According to r2SCAN meta-GGA, RuOsTe₄ (space group #14) has a V/N of 22.2 Å^3/atom.
According to GGA-PBE, FePO4 (space group Cc) has a magnetic moment per atom of 0.00 Bohr magnetons per atom.
At the r2SCAN meta-GGA level, ScRh₂Al (space group #166) shows a theoretical band gap of 0.00 eV.
According to GGA-PBE, Re2Al (space group I4/mmm) has a magnetic moment per atom of 0.00 Bohr magnetons per atom.
At the GGA-PBE level, NiPdS₂ (space group #84) shows a magnetic moment per atom of 0.00 Bohr magnetons per atom.
At the r2SCAN meta-GGA level, Mn2FeCrO6 (space group R3) shows a ΔE_f of -2.02 eV atom⁻¹.
According to r2SCANh, CsKMnFe₄O₉ (space group #63) has a magnetic moment per atom of 0.00 Bohr magnetons per atom.
According to r2SCAN meta-GGA, Y2Si2O7 (space group P41212) has a ΔE_f of -3.50 eV atom⁻¹.
According to r2SCAN+U+rVV10, Co₁₀Ge₃O₁₆ (space group #166) has a V/N of 10.2 Å^3/atom. Experiment gives it a volume of 10.18 Å³/atom (295 K, diffraction).
At the GGA-PBE level, AlTaO4 (space group C2) shows a V/N of 11.7 Å^3/atom. Measurements on AlTaO4 (C2/m) find a volume of 11.73 Å³/atom (diffraction).
At the r2SCAN meta-GGA level, LaScO3 (space group R3c) shows a V/N of 13.3 Å^3/atom. As measured, LaScO3 (Pnma) has a volume of 13.31 Å³/atom (diffraction).
According to HSE06+D3, Lu2Bi2O5Se (space group I-4m2) has a theoretical band gap of 1.39 eV.